How well do first-principles methods describe rock-salt SnSe?

### Volume
| source | value | notes |
|---|---|---|
| hybrid DFT (HSE06) | 27.07 Å³/atom | calculated |
| DFT (r2SCAN) | 27.2 Å³/atom | calculated |
| DFT-PBE | 27.77 Å³/atom | calculated |
| DFT (LDA) | 25.62 Å³/atom | calculated |
| SevenNet-l3i5 (machine-learned potential) | 27.83 Å³/atom | calculated |
| DFT-PBEsol | 26.26 Å³/atom | calculated |
| r2SCAN+rVV10 | 26.77 Å³/atom | calculated |
| mBEEF | 27.03 Å³/atom | calculated |
| MS2 | 26.62 Å³/atom | calculated |
| rVV10 | 28.55 Å³/atom | calculated |
| AM05 | 26.38 Å³/atom | calculated |
| optPBE-vdW | 28.36 Å³/atom | calculated |
| optB86b-vdW | 27.15 Å³/atom | calculated |
| optB88-vdW | 28.77 Å³/atom | calculated |
| experiment | 27.27 Å³/atom | diffraction |

### Lattice constant a
| source | value | notes |
|---|---|---|
| DFT (r2SCAN) | 6.015 Å | calculated |
| DFT (LDA) | 5.888 Å | calculated |
| DFT-PBE | 6.053 Å | calculated |
| r2SCAN+rVV10 | 5.985 Å | calculated |
| DFT-PBEsol | 5.945 Å | calculated |
| rev-vdW-DF2 | 6.024 Å | calculated |
| experiment | 6.02 Å | cF8 |
| experiment | 6.023 Å | NaCl type |